At the r²SCAN level, CoFe4VSi2 (space group R3m) shows a largest atomic moment of 2.89 μB, a magnetisation of 0.00 T, a size of the spin polarisation at Fermi level of 0.00 % and a lead of parallel spins over the best other order of -19 meV per magnetic atom.
According to r²SCAN, Zr24CrAl3N32 (space group I4/mmm) (remark: the magnetic order is undecided) has a largest atomic moment of 2.37 μB, a magnetisation of 0.05 T and a size of the spin polarisation at Fermi level of 0.00 %.
At the r²SCAN level, WNb2TiSr4O12 (space group I4/mmm) shows a largest atomic moment of 0.51 μB, a magnetisation of 0.00 T, a size of the spin polarisation at Fermi level of 0.00 % and a lead of parallel spins over the best other order of -7 meV per magnetic atom.
At the r2SCAN+U level, Ba3Ni2O6 (space group R-3c) (remark: the magnetic order is undecided) shows a largest atomic moment of 1.69 μB, a magnetisation of 0.15 T and a lead of parallel spins over the best other order of 0.0 meV per magnetic atom.
At the r2SCAN+U level, Cr8O21 (space group P-1) shows a largest atomic moment of 2.27 μB, a magnetisation of 0.00 T and a lead of parallel spins over the best other order of -15 meV per magnetic atom.
At the r²SCAN level, CoFe3Pa2 (space group Cmcm) shows a largest atomic moment of 2.64 μB, a magnetisation of 0.00 T, a size of the spin polarisation at Fermi level of 0.00 % and a lead of parallel spins over the best other order of -34 meV per magnetic atom.
According to r²SCAN, Sn3TaO8 (space group Immm) has a largest atomic moment of 0.28 μB, a magnetisation of 0.00 T, a size of the spin polarisation at Fermi level of 0.00 % and a lead of parallel spins over the best other order of -14 meV per magnetic atom.
At the r²SCAN level, CoFeAs2 (space group Pmn2_1) (remark: the magnetic order is undecided) shows a largest atomic moment of 1.57 μB, a magnetisation of 0.21 T, a size of the spin polarisation at Fermi level of 82 % and a lead of parallel spins over the best other order of 2 meV per magnetic atom.
At the r2SCAN+U+rVV10 level, V2Te2O7F2 (space group P-1) (remark: the magnetic order is undecided) shows a largest atomic moment of 0.72 μB, a magnetisation of 0.14 T and a lead of parallel spins over the best other order of 0.0 meV per magnetic atom.
At the r²SCAN level, Sr2Hg (space group Pnma) (remark: the magnetic order is undecided) shows a largest atomic moment of 0.06 μB, a magnetisation of 0.03 T and a size of the spin polarisation at Fermi level of 14 %.
As measured, AuMn (P4/mmm) has an ordered moment of 4.6 μB (CsCl type, tetragonally distorted at room temperature, for Mn, extrapolated to 0 K). At the r²SCAN level, AuMn (space group P4/mmm) shows a largest atomic moment of 4.21 μB, a magnetisation of 0.00 T, a size of the spin polarisation at Fermi level of 0.00 % and a lead of parallel spins over the best other order of -114 meV per magnetic atom.
According to r²SCAN, Mg7CrS8 (space group I4/mmm) (remark: the magnetic order is undecided) has a largest atomic moment of 3.47 μB, a magnetisation of 0.17 T and a lead of parallel spins over the best other order of 10 meV per magnetic atom.
According to r²SCAN, Fe3RbTe3 (space group P2_1/m) has a largest atomic moment of 2.91 μB and a magnetisation of 0.48 T.
Experiment gives CaV2O4 (antiferromagnetic low-temperature phase, P21/c) an ordered moment of 1.06 μB (for V, neutron powder diffraction). According to r2SCAN+U, CaV2O4 (space group C2221) has a largest atomic moment of 1.47 μB, a magnetisation of 0.00 T and a lead of parallel spins over the best other order of -67 meV per magnetic atom.
At the r2SCAN+U level, BaCr2VO6 (space group C2/m) shows a largest atomic moment of 2.40 μB, a magnetisation of 0.00 T and a lead of parallel spins over the best other order of -22 meV per magnetic atom.
At the r²SCAN level, MnNaB4 (space group Pbam) shows a largest atomic moment of 2.53 μB, a magnetisation of 0.00 T, a size of the spin polarisation at Fermi level of 0.00 % and a lead of parallel spins over the best other order of -189.3 meV per magnetic atom.